SbTe2Se6 [C2/m] was studied in r²SCAN+rVV10, where its volume equals 27.4 A^3/atom. Within r²SCAN+rVV10, Ba2In2O5 [Ima2] is found to have a volume of 16.8 A^3/atom. As measured, Ba2In2O5 (Ima2) has a volume of 16.97 Å³/atom (diffraction).